Q: What does HSE give for Rb3CdH5 (I4/mcm) ((001) in-plane biaxial strain of +2.4%)?
A: The calculated band gap is 4.17 eV.

Q: What does evGW0@r²SCAN give for orthorhombic LaScO3 (Pnma) (uniaxial [010] strain of +1.2%)?
A: The calculated band gap is 7.11 eV.
As measured, unstrained LaScO3 (Pnma) has a band gap of 6.0 eV (onset of optical conductivity).

Task: estimate the r²SCAN50 result for ordered Cs0.5K0.5Se0.5S0.5 (P3m1).
Answer: calculated band gap 4.62 eV

Task: estimate the HISS+SOC result for Nb2Al3 (P4/m) (on the lattice of Zr2Al3).
Answer: calculated band gap 0.00 eV

Task: estimate the LDA result for Li3Ru (P63/mmc).
Answer: calculated band gap 0.00 eV

Q: What does HSE give for InSn3 (I4/mmm)?
A: The calculated band gap is 0.00 eV.

Q: What does HSE give for ordered AlAs0.8Sb0.2 (Imm2)?
A: The calculated band gap is 1.54 eV.

Task: estimate the LDA result for Ba6Sr2MgCa3 (Imm2) (uniaxial [100] strain of +0.75%).
Answer: calculated band gap 0.00 eV

Q: What does HSE06+D3 give for SiH3I (Cmc21) (at 4 GPa)?
A: The calculated band gap is 4.02 eV.

Task: estimate the DD-PBE0+SOC result for CaMg2Ga2N4 (Cm).
Answer: calculated band gap 3.04 eV

Q: What does BLYP give for RuIrNi2Si8 (P4/mmm)?
A: The calculated band gap is 0.00 eV.

Task: estimate the revPBE0 result for ordered W0.5Mo0.5O3 (R3m).
Answer: calculated band gap 4.35 eV